Simulation summary

formula  space group  case  functional  calculated VBM–CBM gap [eV]  experimental value
PdIn₆  #123  -  SOGGA  0.00  -
Ti₂CoPd₂Si₄  #164  uniaxial strain ∥ [112̄0]: -0.8%  HISS  0.00  -
Ti₂Co₂Cu₂PbAl  #115  -  r2SCAN+rVV10  0.00  -
alpha-nitrogen (N)  -  under +1.5% shear between [001] and [110]  r2SCAN+D3(BJ)  7.82  N2 (Pa-3): optical gap 8.5 eV (film, 6 K, VUV absorption)
CdHg₃S₄  #215  under biaxial strain of +3% in the (110) plane, other dimensions fixed  HSE06  0.63  -
C8H6BrN  P-1  -  r2SCAN+D3(BJ)  3.66  -
tetra-auricupride (AuCu)  -  under biaxial strain of -4.5% in the (100) plane, other dimensions fixed  HLE17  0.00  -
Ta₆Mo  #139  -1.5% biaxial strain parallel to (110)  PBEsol  0.00  -